Simulation summary

β-tridymite SiO2, +0.8% [0001] uniaxial strain by non-SCC DFTB (tight binding) -> V/N 16 Å³ per atom [measured: unstrained SiO2 (P63/mmc): volume = 15.23 Å³/atom (diffraction)]
Nb5CN4 (R-3m) by PET-MAD-S 1.6 (machine-learned potential) (remark: without LO-TO splitting) -> highest-frequency Γ mode without LO–TO splitting 620 1/cm
In2SiGeO7 (Cm, No. 8), fixed Y2SiGeO7 cell by mBJ -> average electron effective mass 0.38 m₀
Sn2MoS3Se3 (Cm, No. 8) by r2SCAN+rVV10 -> V/N 24 Å³ per atom
TiTaBa2O6 (Fm-3m, No. 225) by MACE-MPA-0 (machine-learned potential) -> V/N 14 Å³ per atom
BiScNa2Sb (P4/nmm, No. 129), pressurized to 0.5 GPa by DFT-PBEsol -> density of states within about 0.2 eV of the Fermi energy 0.827 states/eV per atom
YP (F-43m, No. 216) by DFT-PBE -> E_f -1.1 eV atom⁻¹ [measured: YP (NaCl type, Fm-3m): formation enthalpy = -73.7 kcal/mol]
ordered CdS0.75Se0.25 (P3m1, No. 156), pressurized to 8 GPa by GLLB-SC -> calculated E_gap 2.0 eV
ScInSi2O7 (C2), +2% biaxial strain in the (001) plane by DFT-PBEsol -> energy difference ΔE with respect to the unstrained lattice 5.980 meV/atom, mean in-plane stress (negative in compression) 4.184 GPa
Zn3Ni4La2Ge3 (P6/mmm, No. 191), +2.4% (0001) biaxial strain, out-of-plane dimension fixed by DFT-PBEsol -> avg. NN distance r_NN 2.623 Å, shortest Zn nearest-neighbour distance 2.545 Å, longest Zn–X distance (X = first-shell neighbor) 2.704 Å
RuTaN2 (P3m1, No. 156) by DFT-PBE -> E_f -0.3 eV atom⁻¹
FeZnO2 (P4/mmm, No. 123) by PET-OMat-S (machine-learned potential) (remark: without LO-TO splitting) -> highest-frequency Γ mode without LO–TO splitting 464 1/cm
ScInCu2O4 (P-3m1, No. 164) by GW (G₀W₀@PBEsol) -> calculated E_gap 1.6 eV
SnGe2SiO8 (Cmm2, No. 35), biaxial ε_∥ = +2%, (001) plane by DFT-PBE -> unit-cell parameter a 6.436 Å, b-axis length 6.563 Å, lattice parameter c 5.833 Å, mass density 5.661 g/cc, avg. NN distance r_NN 1.875 Å, shortest O nearest-neighbour distance 1.819 Å
ordered Sn0.2Si0.8 (R3m, No. 160), biaxial ε_∥ = +1.5%, (0001) plane by DFT-r2SCAN -> V/N 23 Å³ per atom
zinc-blende GaAs (F-43m, No. 216) by DFT-PBEsol -> bulk elastic modulus 68 GPa [measured: bulk modulus = 75.5 GPa]